Simulation summary

cubic Na3SbSe4 (I-43m) was studied in mBJ, where its calculated gap between filled and empty levels equals 1.650 eV.
germania (I41/amd) was studied in DFT (PBE), where its lattice constant a equals 3.768 Å and its lattice constant c equals 9.199 Å.
PtAu (P4/mmm) was studied in EAM (force field), where its volume equals 17.0 Å³/atom.
CoNiGeSi (Pmm2) was studied in r2SCAN meta-GGA, where its density of states within about 0.2 eV of the Fermi level equals 0.499 states/eV per atom and its mean Fermi velocity equals 3.246 10⁵ m/s.
The (10-10) surface of BiPd (P63/mmc) (14.7 Å film) was studied in DFT (PBEsol), where its density of states within about 0.2 eV of the Fermi level equals 0.610 states/eV per atom.
Within DFT-LDA, the (110) surface plane of CoCuAl2 intermetallic (P4/mmm) (6.1 Å slab) (remark: doubtful) is found to have a net magnetic moment of 0.00 μB/atom.
The (100) surface of HInO2 (Pmn21) (9.8 Å film) was studied in DFT-LDA, where its electron affinity equals 4.98 eV.
Within PBE0@PBE, a 2D sheet of BiSbSeTe2 (C2/m) (number of layers: 2) is found to have an ionization energy of 5.27 eV.
Within DFT (PBEsol), a neutral P vacancy defect in In3PAs2 (P3m1) (24-atom supercell, elemental reference states) (remark: doubtful) is found to have a formation energy of 2.25 eV.
Within LAK, LuScSi2O7 (C2) is found to have a calculated widest gap near the Fermi level of 5.457 eV and a calculated gap between filled and empty levels of 5.457 eV.
Within DFT (PBEsol), the α-quartz silicon dioxide(0001) surface (9.1 Å slab) is found to have a surface energy of 2.40 J/m2. Experiment gives SiO2 (quartz, P3121) a mean surface energy of 0.78 J/m² (powder).
Within r²SCAN+D4, In5SiGa2Te2Se6 (Cm) (middle impurity pair) is found to have a calculated gap between filled and empty levels of 0.000 eV.
Within HSE06 hybrid DFT, the Si2GeSn(11-20) surface (P3m1) (4.1 Å thick hydrogen-passivated film) is found to have a calculated smallest direct gap of 3.893 eV.
Within DFT-LDA, a neutral Hf vacancy defect in KLiHfN2 (potassium lithium hafnium nitride) (Pmm2) (30-atom supercell, elemental reference states) (remark: doubtful: it includes the strain energy of another functional's geometry) is found to have a formation energy of 10.85 eV.
The (11-20) surface of Si2CGe (R3m) (5.2 Å film) was studied in revPBE, where its calculated band gap equals 0.00 eV.
SnPbGe2Se4 (Pm) was studied in DFT (PBEsol), where its hole mass (harmonic mean over directions) equals 0.341 m_e.
Within DFT-LDA, the Mg2SnSiN4(100) surface (I-4) (4.7 Å slab) is found to have an ionization energy of 4.77 eV.
A neutral O interstitial in MgZn2O3 (magnesium zinc oxide) (P3m1) (36-atom supercell, elemental reference states) was studied in DFT (PBE) (remark: doubtful: it includes the strain energy of another functional's geometry), where its formation energy equals 1.83 eV.
Within r2SCAN meta-GGA, Na2AlGaF8 (sodium aluminum gallium fluoride) (Amm2) (remark: doubtful) is found to have a hole mass (harmonic mean over directions) of 3.001 m_e.
Within optB88-vdW, a neutral Ni vacancy defect in Ni2SbPS6 (P31m) (30 atoms per supercell) (remark: doubtful: the moment doesn't fit the electron count, so bands are partly filled on this k-mesh) is found to have a net spin moment of the cell of 1.187 μB and a largest spin moment on one atom of 0.162 μB.
Within DFT (PBEsol), MnAuZn2 intermetallic (P4/mmm) is found to have a net magnetic moment of 0.65 μB/atom.
Within DFT (PBEsol), a neutral Cs vacancy defect in CsHgF3 (cesium mercury fluoride) (P4/mmm) (biaxial ε_∥ = -1.2% on (001), 30 atoms/cell) is found to have a calculated widest gap near the Fermi level of 0.539 eV and a calculated gap between filled and empty levels of 0.000 eV.
A 2D sheet of Al3GaTe2Se2 was studied in DFT (PBEsol) (remark: doubtful), where its electron affinity equals 3.71 eV.
Within DFT (PBEsol), a 2D sheet of orthorhombic germanium monoselenide (number of layers: 2) is found to have an ionization energy of 4.58 eV. Experiment gives GeSe (orthorhombic (GeS-type, Pnma)) an ionisation energy of 5.47 eV (photoemission).
Within DFT (PBEsol), BeFeCoSi (beryllium iron cobalt silicide) (F-43m) is found to have a formation energy of -0.58 eV/atom.
A 2D sheet of 4H-tin(IV) sulfide (1L) was studied in PBE+D3, where its calculated band gap equals 1.58 eV. Experimentally, bulk SnS2 (4-layer polytype, P63mc) has a band gap of 2.22 eV (optical absorption).
Within DFT-LDA, a neutral Ta-on-Sc antisite in wolframite-type ScTaO4 (P2/c) (24-atom cell) (remark: doubtful: the moment doesn't fit the electron count, so bands are partly filled on this k-mesh) is found to have a calculated widest gap near the Fermi level of 3.471 eV and a calculated gap between filled and empty levels of 0.000 eV.
A film with its surfaces parallel to the (11-20) planes of MgZnSe2 (magnesium zinc selenide) (thickness ≈ 8 Å) was studied in PBE+U, where its electron affinity equals 3.56 eV.
Al on the Sn site in half-Heusler hafnium nickel tin (F-43m) (sublattice concentration 1/8) was studied in DFT-LDA, where its substitution energy equals 0.94 eV.
Sr2MoRuO6 (strontium molybdenum ruthenium oxide) (I4/m) was studied in DFT (PBE) (remark: doubtful), where its hole mass (harmonic mean over directions) equals 2.035 m_e.
The (100) surface plane of GaAl5 intermetallic (C2/m) (12.1 Å slab) was studied in DFT (PBE) (remark: doubtful: it includes the strain energy of another functional's geometry), where its surface energy equals 0.89 J/m2.
Within HSE06 hybrid DFT, a neutral In-on-Al antisite defect in ScInAlN3 (scandium indium aluminum nitride) (P3m1) (24 atoms per supercell) is found to have a calculated widest gap near the Fermi level of 2.929 eV and a calculated gap between filled and empty levels of 2.929 eV.